Crystal  Symmetry  System  measured  Functional  Calculated band gap [eV]
zinc blende GaAs(110)  No. 216  14.3 Å film  bulk GaAs (zincblende, F-43m): band gap 1.42 eV (300 K, spectroscopic ellipsometry)  HSE06@PBE  1.37
HgP4  No. 14  -  -  PBE0@PBE  1.83
Ta2AsP  -  (010) film, about 8 Å thick ({100} on the underlying tetragonal axes), with Sb for the outermost As  -  rev-vdW-DF2  0.00
AgP2SbSe6  No. 5  -  -  r²SCAN+D3(BJ)  1.26